Within MACE-MPA-0 (machine-learned potential), hexagonal YLu3Hf8Zr4 (P-6m2) is found to have a Voigt–Reuss–Hill shear modulus of 39.81 GPa, a Hill-averaged Young's modulus of 102.1 GPa, an elastic modulus C11 of 137.7 GPa, an elastic modulus C12 of 64.65 GPa, an elastic modulus C13 of 42.42 GPa and an elastic modulus C33 of 130.4 GPa.

Fe2PtNi9 (P-3m1) was studied in EAM (force field), where its Voigt–Reuss–Hill shear modulus equals 72.82 GPa, its Hill-averaged Young's modulus equals 192.7 GPa, its elastic modulus C11 equals 312.6 GPa, its elastic modulus C12 equals 132.6 GPa, its elastic modulus C13 equals 103.5 GPa and its elastic modulus C33 equals 332.5 GPa.

trigonal Te (P3121) was studied in PET-OMat-S+D3(BJ) (machine-learned potential), where its Voigt–Reuss–Hill shear modulus equals 12.05 GPa, its Hill-averaged Young's modulus equals 32.28 GPa, its elastic modulus C11 equals 44.42 GPa, its elastic modulus C12 equals 20.61 GPa, its elastic modulus C13 equals 37.97 GPa and its elastic modulus C33 equals 53.78 GPa. Experimentally, it has a shear modulus of 16.7 GPa (A8), a Young's modulus of 41 GPa, a C11 of 33 GPa, a C12 of 8.45 GPa (single crystal), a C13 of 24.9 GPa (trigonal, single crystal, 298 K) and a C33 of 72.2 GPa (trigonal, adiabatic).

monoclinic Ni3In2Sb2 (C2/m) was studied in PET-OMat-S (machine-learned potential), where its Voigt–Reuss–Hill shear modulus equals 38.55 GPa, its Hill-averaged Young's modulus equals 100.8 GPa, its νH equals 0.307, its polycrystalline longitudinal sound velocity equals 4.065 km s⁻¹, its S-wave velocity of the polycrystalline material equals 2.146 km s⁻¹ and its Debye temperature from elastic constants equals 270.6 K.

Within PET-OMAD-S (machine-learned potential), orthorhombic ZrTiC2 (Pmmn) is found to have a Voigt–Reuss–Hill shear modulus of 157.2 GPa, a Hill-averaged Young's modulus of 384.0 GPa, a νH of 0.221, a polycrystalline longitudinal sound velocity of 8.576 km s⁻¹, a S-wave velocity of the polycrystalline material of 5.132 km s⁻¹ and a Debye temperature from elastic constants of 752.5 K.

triclinic Fe2Pt2NiPd (P1) was studied in EAM (force field), where its Voigt–Reuss–Hill shear modulus equals 54.16 GPa, its Hill-averaged Young's modulus equals 149.0 GPa, its ω_max(Γ) of the simulation cell equals 250.2 cm⁻¹, its formation energy referenced to the Cm phases of FePtNi and FePtPd equals 13.67 meV per atom, its νH equals 0.376 and its polycrystalline longitudinal sound velocity equals 4.351 km s⁻¹.

Within r²SCAN, cubic Al3InN4 (P-43m) is found to have a Voigt–Reuss–Hill shear modulus of 104.9 GPa, a Hill-averaged Young's modulus of 265.8 GPa, a formation energy referenced to the F-43m phases of AlN and InN of 59.32 meV per atom, a νH of 0.267, a HV (empirical estimate) of 15.84 GPa and a polycrystalline longitudinal sound velocity of 8.550 km s⁻¹.

cubic BeCoNiGe (F-43m) was studied in MACE-MPA-0 (machine-learned potential), where its Voigt–Reuss–Hill shear modulus equals 65.57 GPa, its Hill-averaged Young's modulus equals 177.2 GPa, its elastic modulus C11 equals 243.4 GPa, its elastic modulus C12 equals 176.5 GPa, its elastic modulus C44 equals 102.6 GPa and its νH equals 0.351.

Within SevenNet-0 (machine-learned potential), tetragonal Ni2Cu3Al5 (P4/mmm) (remark: doubtful: it relaxed to a cell whose proportions differ from the given one's by over 8%) is found to have a Voigt–Reuss–Hill shear modulus of 25.37 GPa, a Hill-averaged Young's modulus of 70.98 GPa, an elastic modulus C11 of 165.5 GPa, an elastic modulus C12 of 122.4 GPa, an elastic modulus C13 of 103.1 GPa and an elastic modulus C33 of 114.1 GPa.

monoclinic CdHgZn2Se4 (Pm) was studied in MACE-MPA-0+D3(BJ) (machine-learned potential), where its Voigt–Reuss–Hill shear modulus equals 15.88 GPa, its Hill-averaged Young's modulus equals 43.28 GPa and its ω_max(Γ) of the simulation cell equals 206.5 cm⁻¹.

trigonal TaNbC (P3m1) was studied in PET-OMAD-S (machine-learned potential), where its Voigt–Reuss–Hill shear modulus equals 89.12 GPa, its Hill-averaged Young's modulus equals 234.2 GPa, its elastic modulus C11 equals 384.7 GPa, its elastic modulus C12 equals 109.5 GPa, its elastic modulus C13 equals 132.0 GPa and its elastic modulus C33 equals 372.9 GPa.

cubic Ca6N2SbAs (Fm-3m) was studied in PET-OMat-S+D3(BJ) (machine-learned potential), where its Voigt–Reuss–Hill shear modulus equals 56.19 GPa, its Hill-averaged Young's modulus equals 130.3 GPa, its ω_max(Γ) of the simulation cell equals 459.3 cm⁻¹ and its formation energy referenced to the Pm-3m phases of Ca3NSb and Ca3NAs equals 5.426 meV per atom.

orthorhombic Y2Sc3N5 (Immm) was studied in PBE, where its Voigt–Reuss–Hill shear modulus equals 133.3 GPa and its Hill-averaged Young's modulus equals 320.0 GPa.

Within PBE+D3(BJ), rhombohedral ZnSnBr6 (R3) is found to have a Voigt–Reuss–Hill shear modulus of 8.38 GPa, a Hill-averaged Young's modulus of 21.22 GPa, an elastic modulus C11 of 39.38 GPa, an elastic modulus C12 of 15.04 GPa and an elastic modulus C13 of 4.23 GPa.

Within MACE-MPA-0 (machine-learned potential), Se3S (Im-3m) is found to have a Voigt–Reuss–Hill shear modulus of 11.53 GPa, a Hill-averaged Young's modulus of 32.80 GPa and a νH of 0.422.

rhombohedral ZnSnAsSb (R3m) was studied in PET-MAD-S 1.6 (machine-learned potential), where its Voigt–Reuss–Hill shear modulus equals 24.75 GPa, its Hill-averaged Young's modulus equals 63.19 GPa, its elastic modulus C11 equals 91.86 GPa, its elastic modulus C12 equals 29.22 GPa, its elastic modulus C13 equals 26.01 GPa and its elastic modulus C33 equals 79.06 GPa.